According to LDA, RbScO2 (No. 122) (pressure: 3 GPa) has an average electronic part of the relative permittivity of 3.366, a static refractive index n(0) averaged over directions of 1.835 and an extraordinary minus ordinary refractive index of -0.054.
At the PBEsol level, BaTeF6 (Fm-3m) shows an average electronic part of the relative permittivity of 2.152, a static refractive index n(0) averaged over directions of 1.467 and an extraordinary minus ordinary refractive index of 0.000.
At the r2SCAN level, Ga3BP3Sb (Amm2) (on the lattice of Al3BP3Sb) (remark: doubtful) shows an average electronic part of the relative permittivity of 10.70 and a static refractive index n(0) averaged over directions of 3.272.
At the PBEsol level, BeMgCd2Te3Se (No. 8) (remark: doubtful) shows an average electronic part of the relative permittivity of 7.506 and a static refractive index n(0) averaged over directions of 2.740.
According to AK13, BeAu2SnS4 (No. 82) (remark: doubtful) has an average electronic part of the relative permittivity of 8.346 and a static refractive index n(0) averaged over directions of 2.889.
According to r2SCAN+D3(BJ), AlAsO4 (I41/amd) has an average electronic part of the relative permittivity of 3.466, a static refractive index n(0) averaged over directions of 1.862 and an extraordinary minus ordinary refractive index of 0.171. Experimentally, AlAsO4 (trigonal, P3121) has a refractive index of 1.596 (at 589.6 nm).
According to SOGGA, K3Na3SbAs2H3 (No. 146) (remark: doubtful) has an average electronic part of the relative permittivity of 5.911 and a static refractive index n(0) averaged over directions of 2.431.
At the r2SCAN level, Li2SnO3 (lithium metastannate) (No. 15) shows an average electronic part of the relative permittivity of 3.149 and a static refractive index n(0) averaged over directions of 1.775.
At the PBEsol level, Cu2CdSiS4 (No. 31) (pressure: 2.5 GPa) (remark: doubtful) shows an average electronic part of the relative permittivity of 7.814 and a static refractive index n(0) averaged over directions of 2.795.
According to HLE16, BaSe3 (barium triselenide) (No. 63) (remark: doubtful) has an average electronic part of the relative permittivity of 4.051 and a static refractive index n(0) averaged over directions of 2.013.
According to N12, Y2C3N6 (No. 12) has an average electronic part of the relative permittivity of 4.394 and a static refractive index n(0) averaged over directions of 2.096.
According to r2SCAN+D3(BJ)-ATM, CaZn3SeTe3 (R3m) (-0.8% biaxial strain in the (0001) plane) has an average electronic part of the relative permittivity of 6.534 and a static refractive index n(0) averaged over directions of 2.556.
At the r2SCAN level, Zn2Si2P3As (C2) shows an average electronic part of the relative permittivity of 9.842 and a static refractive index n(0) averaged over directions of 3.137.
At the HLE16 level, chalcopyrite silver aluminum diselenide (No. 122) (pressure: 0.5 GPa) shows an average electronic part of the relative permittivity of 4.895 and a static refractive index n(0) averaged over directions of 2.212. Experimentally, AgAlSe2 (chalcopyrite, I-42d) at ambient pressure has a refractive index of 2.47.
At the r2SCAN+D3(BJ)-ATM level, Sr2SnO4 (distrontium stannate) (No. 55) shows an average electronic part of the relative permittivity of 3.683 and a static refractive index n(0) averaged over directions of 1.919.
At the PBEsol level, NaCuC2 (No. 123) (uniaxially strained by +1% along [100], zero transverse strain) (remark: doubtful) shows an average electronic part of the relative permittivity of 4.839 and a static refractive index n(0) averaged over directions of 2.200.
According to r2SCAN+D4, CsRbCdCa2O4 (No. 8) has an average electronic part of the relative permittivity of 3.499 and a static refractive index n(0) averaged over directions of 1.871.
According to AM05, K2LuInO4 (No. 10) has an average electronic part of the relative permittivity of 3.804 and a static refractive index n(0) averaged over directions of 1.950.
According to r2SCAN+D3(BJ)-ATM, MgLuAlO4 (No. 74) has an average electronic part of the relative permittivity of 3.350 and a static refractive index n(0) averaged over directions of 1.830.
According to r2SCAN, Na4AuIBrCl (No. 10) has an average electronic part of the relative permittivity of 3.458 and a static refractive index n(0) averaged over directions of 1.860.
At the EV93 level, BaSrCdMoO6 (No. 216) (in the unit cell of BaSrZnMoO6) shows an average electronic part of the relative permittivity of 4.870, a static refractive index n(0) averaged over directions of 2.207 and an extraordinary minus ordinary refractive index of 0.000.
At the r2SCAN level, LaScO3 (R-3) shows an average electronic part of the relative permittivity of 4.385, a static refractive index n(0) averaged over directions of 2.094 and an extraordinary minus ordinary refractive index of -0.050. As measured, LaScO3 (Pnma) has a refractive index of 2.15 (film, ellipsometry at 400 nm).
At the PBEsol level, InGa4Al2P7 (No. 160) (remark: doubtful) shows an average electronic part of the relative permittivity of 10.04, an average lattice thermal conductivity at 300 K of 31.01 W/mK, a phonon thermal conductivity κph in the plane normal to c at 300 K of 36.69 W/mK, a c-axis κ_lat at 300 K of 19.67 W/mK, a directionally averaged lattice thermal conductivity at 300 K without isotope scattering of 31.84 W/mK and a static refractive index n(0) averaged over directions of 3.168.
According to PBEsol, CdAlAsSe (No. 160) (remark: doubtful) has an average electronic part of the relative permittivity of 8.755 and a static refractive index n(0) averaged over directions of 2.959.
At the LDA level, GaVO4 (gallium orthovanadate) (No. 63) shows an average electronic part of the relative permittivity of 4.450 and a static refractive index n(0) averaged over directions of 2.109.
At the r2SCAN+D4 level, Ba2MgP2 (Cmc21) shows an average electronic part of the relative permittivity of 7.535 and a static refractive index n(0) averaged over directions of 2.745.
At the PBEsol level, VIrGe (F-43m) (remark: doubtful) shows an average electronic part of the relative permittivity of 30.66 and a static refractive index n(0) averaged over directions of 5.538.
At the PBEsol level, A-type lanthanum(III) oxide shows an average electronic part of the relative permittivity of 4.888, a static refractive index n(0) averaged over directions of 2.211 and an extraordinary minus ordinary refractive index of -0.016. When La2O3 (P-3m1) is measured, the electronic permittivity is 4 (from refractive index squared) and the refractive index is 2.03 (at 589 nm).
According to PBEsol, MgSbSe2I (No. 12) has an average electronic part of the relative permittivity of 9.811 and a static refractive index n(0) averaged over directions of 3.132.
According to PBEsol, Li4HfPtO6 (No. 5) has an average electronic part of the relative permittivity of 4.689 and a static refractive index n(0) averaged over directions of 2.165.
According to r2SCAN, Cs2ZnGeCl6 (No. 225) (remark: doubtful: the cell's symmetry or starting geometry may have kept it from a lower structure) has an average electronic part of the relative permittivity of 3.968.
According to GAM, ordered FrBr0.75I0.25 (No. 65) has an average electronic part of the relative permittivity of 2.712 and a static refractive index n(0) averaged over directions of 1.647.